GGA-PBEsol predicts that intermetallic FeNi3 (Cmmm, No. 65) has a net moment of 1.13 μB per atom. As measured, FeNi3 (Pm-3m) has a saturation moment per atom of 1.183 μB (magnetic induction).

GGA-PBEsol gives huntite-type LaFe3B4O12 (remark: not the ground state) a net moment of 0.75 μB per atom.

r2SCAN meta-GGA predicts that chromium(II) bromide (CrBr2) (C2/m, No. 12) (at 3 GPa) (remark: not the ground state) has a net moment of 1.33 μB per atom.

vdW-DF2 predicts that a two-dimensional (2D) nanosheet of NiClI (-1% biaxial strain in its plane) has a net moment of 0.67 μB per atom.